First-principles data

HSE12s run on HfPd2Au (space group P4/mmm), (110) surface, 12.1 Å film finished: theoretical bandgap energy = 0.0 eV
rVV10 run on NbRb3Se3Te (space group Cmc21, orthorhombic) finished: theoretical bandgap energy = 1.6 eV
HSE06 run on CuInO3 (space group R3m, rhombohedral) finished: theoretical bandgap energy = 0.0 eV
WC run on CaNi2P4 (space group Fddd, orthorhombic), (010)-oriented surface, 6.9 Å thick film finished: theoretical bandgap energy = 0.0 eV
N12 run on Ca3WN3 (space group P63/m), (0001) surface, 12.5 Å film finished: theoretical bandgap energy = 0.0 eV
r2SCAN run on SrZn, (001)-oriented film, ca. 12 Å thick, outermost zinc exchanged for mercury finished: theoretical bandgap energy = 0.0 eV
HSE06 run on Mo2CoNi2Si4 (space group P-3m1), (11-20) surface, 5.6 Å film finished: theoretical bandgap energy = 0.0 eV
DD-RSH-CAM run on BrIPb (space group P-62m, hexagonal) finished: theoretical bandgap energy = 2.7 eV
HSEsol run on Ru2GeSi (space group Fm-3m), (110) surface, 8.4 Å film finished: theoretical bandgap energy = 0.0 eV [experimental value: bulk RuSi0.5Ge0.5 (alloy, P213): band gap 0.2 eV (electrical transport)]
HSE06 run on Co4Ge4VW3 (space group Pm, monoclinic) finished: theoretical bandgap energy = 0.0 eV
HSE06 run on Ni9W4 (space group R-3m, rhombohedral), (10-11)-oriented surface, 11.8 Å thick film finished: theoretical bandgap energy = 0.0 eV
HSE12s run on CaH4KRb (space group I4mm, tetragonal), (100)-oriented surface, 11.0 Å thick film finished: theoretical bandgap energy = 3.9 eV
HSE06 run on AlGeO3 (space group P-31m, trigonal) finished: theoretical bandgap energy = 5.1 eV
rSCAN run on palladium tetrafluoride (space group I41md, tetragonal) finished: theoretical bandgap energy = 1.4 eV
optB88-vdW run on nickel(II) telluride (space group R3m, rhombohedral), (11-20)-oriented surface, 15.5 Å thick film finished: theoretical bandgap energy = 0.0 eV
r2SCAN+D3(BJ) run on Li4O4Sn (space group Cmcm, orthorhombic) finished: theoretical bandgap energy = 3.3 eV
HSE06 run on In6Pd4Sr (space group I-42m, tetragonal), (100)-oriented surface, 10.5 Å thick film finished: theoretical bandgap energy = 0.0 eV
r2SCAN+SOC run on fluorite-type PtAl2 (space group Fm-3m), (311) surface, 14.2 Å film finished: theoretical bandgap energy = 0.0 eV [experimental value: bulk PtAl2 (Fm-3m): band gap 0 eV (a metal, no gap)]
r2SCAN run on Ag12Al5Ga (space group P-62m, hexagonal) finished: theoretical bandgap energy = 0.0 eV
SG4 run on ordered Hf0.5Zr1.5S3 (space group C2/m, monoclinic), (010)-oriented surface, 21.3 Å thick film finished: theoretical bandgap energy = 0.0 eV
HSE06 run on Hf2O8TiW (space group Imm2, orthorhombic) finished: theoretical bandgap energy = 0.0 eV
HSE06+D3(BJ) run on NbW2S3Te3 (space group Cm) finished: theoretical bandgap energy = 0.0 eV
r2SCAN run on La2Cu3Ga6 (space group P-62m), (10-10) surface, 13.1 Å film finished: theoretical bandgap energy = 0.0 eV
LDA run on Cd3Hg2S3Se2 (space group C2, monoclinic), (100)-oriented surface, 18.8 Å thick film finished: theoretical bandgap energy = 0.4 eV